Simulation summary

At the PBE+D3(BJ) level, monoclinic NbMoW2S3Se5 (Pm) shows an enthalpy of formation of -0.79 eV/atom.

According to LDA, the B_i^× defect in gray As (R-3m) (supercell of 32 atoms) has a calculated HOMO-LUMO energy gap ΔEHL of 0.000 eV.

According to LDA, the (11-20) face of hexagonal sodium tin phosphide (NaSnP) (P63mc) (t_film = 5.8 Å) has an electron affinity of 3.45 eV.

According to GGA-PBE, the (110) face of tetragonal intermetallic MoFeCuMg (P4mm) (t_film = 7.5 Å) has a N(E) within ~0.2 eV of EF of 0.755 states/eV per atom, a spin polarization around the Fermi energy of -26.44 % and a largest atomic spin magnetic moment of 2.640 μ_B.

When MgO (Fm-3m) is measured, the surface energy is 1.2 J/m² (single crystal, solid-vapour). At the r²SCAN level, the (110) face of B1 MgO (t_film = 9.0 Å) (remark: doubtful: it includes the strain energy of another functional's geometry) shows a surface formation energy of 2.46 J m⁻².

According to PBE+D3(BJ), an isolated sheet of CdCl2-type NiCl2 (2-layer stack) has a largest atomic spin magnetic moment of 1.473 μ_B.

At the HSE06@PBE level, the (001) face of CaC2-type BaO2 (t_film = 6.8 Å) shows a calculated lowest direct bandgap of 4.242 eV.

At the GGA-PBEsol level, rhombohedral Al3InSb3N (R3m) shows a volume per atom of 24.3 Å³/atom.

According to GGA-PBE, the H_i^× defect in A-type Y2O3 (P-3m1) (supercell of 30 atoms) has a net μ_spin per cell of 1.003 μ_B and a largest atomic spin magnetic moment of 0.189 μ_B.

Measurements on bulk MgSiN2 (Pna21) find a band gap of 5.6 eV (X-ray emission and absorption). At the HSE06@PBE level, the (110) face of chalcopyrite MgSiN2 (I-42d) (t_film = 9.8 Å) shows a calculated energy gap of 3.94 eV.

According to GGA-PBEsol, the (010) face of orthorhombic Ti2N2O (Cmc21) (t_film = 12.0 Å) has an electron affinity of 2.64 eV.

According to EAM (force field), the (010) face of orthorhombic intermetallic TiW7 (Cmmm) (t_film = 11.2 Å) has a surface formation energy of 2.39 J m⁻².

At the SevenNet-l3i5 (machine-learned potential) level, the v_Si^× defect (next to 2 Co and 2 Ni) in orthorhombic cobalt nickel silicide (Co3NiSi8) (Cmmm) (24-atom simulation cell, with respect to the elemental phases) shows a defect formation energy of 1.59 eV.

At the GGA-PBEsol level, the (11-20) face of rhombohedral NaMoSO (R3m) (t_film = 6.1 Å) shows an average nearest-neighbor distance of 2.148 Å, an extent of the slab's atomic coordinates along the surface normal of 5.485 Å and a minimum distance between any two atoms of 1.958 Å.

According to GGA-PBEsol, BaSrZrTiO6 (F-43m) has an average electronic part of the relative permittivity of 5.521, a long-wavelength refractive index n∞ averaged over polarisation directions of 2.350 and a birefringence (ne − no) of 0.000.

According to GGA-PBEsol, the As_Se defect in a sheet of gallium selenide (GaSe) (site fraction 1/18) (remark: doubtful: the moment doesn't fit the electron count, so bands are partly filled on this k-mesh) has a net μ_spin per cell of 0.501 μ_B and a largest atomic spin magnetic moment of 0.072 μ_B.

According to LAK, the (010) face of monoclinic Ga3Al3As3Bi2Sb (Cm) (t_film = 19.2 Å) has an electron affinity of 3.74 eV.

At the LDA level, B2 FeAl shows a net spin moment of 0.33 μB/atom.

At the LDA level, the (010) face of orthorhombic iron boride (FeB4) (Pnnm) (t_film = 10.5 Å) (remark: doubtful) shows a vacuum work function of 6.06 eV.

At the LDA level, the v_Zn^× defect in tetragonal intermetallic KZnBi (P4/nmm) (24-atom simulation cell, with respect to the elemental phases) (remark: doubtful: it includes the strain energy of another functional's geometry) shows a defect formation energy of 0.57 eV.

According to LDA, monoclinic ordered GeS0.25Se0.75 (Pm) (remark: doubtful: it includes the strain energy of another functional's geometry) has an enthalpy of formation of -0.24 eV/atom.

As measured, ZnS (F-43m) has a volume of 19.84 Å³/atom (diffraction). At the PET-OMAD-S+D3(BJ) (machine-learned potential) level, zinc blende ZnS shows a volume per atom of 18.7 Å³/atom.

According to GGA-PBE, the (100) face of monoclinic tungsten molybdenum indium arsenide (WMoIn2As2) (C2/m) (t_film = 14.0 Å) has a vacuum work function of 4.06 eV.

According to WC, the (11-20) surface of Cd2SeTe (P3m1) (6.8 Å film) has a calculated lowest direct bandgap of 1.682 eV.